First-principles data

Compound & Symmetry & Case & Method & Remark & Result & expt. \\
\hline
Al2 As4 B1 Ga1 & No. 160 & - & DFT-PBEsol & - & frequency of the lowest Γ-point optical mode (negative values denote imaginary frequencies) 53.47 cm⁻¹ & - \\
Mo2RhCo & Pmmm & - & DFT-HSE06 & without LO-TO splitting & ω_max(Γ) 255 cm⁻¹ & - \\
Cu1 In1 S4 Sn1 & No. 82 & - & HSE12s & - & calculated direct gap E_g,dir 1.992 eV & Cu1 In1 S4 Sn1 (I-4): band gap 1.4 eV (nanostructure, UV-vis absorption) \\
AgHg2InSe4 & I-42m & - & DFT-PBEsol & - & frequency of the lowest Γ-point optical mode (negative values denote imaginary frequencies) 23.56 cm⁻¹ & - \\
Mg2Ge3S3Se2 & R-3m & - & PET-MAD-S 1.6 (machine-learned potential) & - & atomic volume 20.4 A^3/atom & - \\
CrB3 & R-3m & - & DFT-HSE06 & - & frequency of the lowest Γ-point optical mode (negative values denote imaginary frequencies) 302.9 cm⁻¹ & - \\
Cd1 Mg3 O4 & No. 123 & - & DFT-PBEsol & - & atomic volume 10.5 A^3/atom & - \\
K1 Na2 O3 P1 S1 & No. 8 & -1.5% equibiaxial strain in (001) & DFT-PBEsol & - & strain energy E_s 1.144 meV atom⁻¹; average in-plane normal stress (+ tensile, − compressive) -0.758 GPa & - \\
Hf1 Ru1 Si2 Ti1 & No. 119 & - & HISS & - & calculated E_g 0.00 eV & - \\
Al1 Au4 Sc1 & No. 216 & - & SevenNet-0 (machine-learned potential) & - & formation enthalpy -0.29 eV/atom & - \\
Br6 K2 La1 Rb1 & No. 146 & -1% equibiaxial strain in (0001) & N12-SX & - & calculated direct gap E_g,dir 5.934 eV & - \\
As1 B2 Nb1 Ta2 & No. 38 & - & TM & - & average DOS within approximately ±0.2 eV of the Fermi level 0.754 states/eV per atom & - \\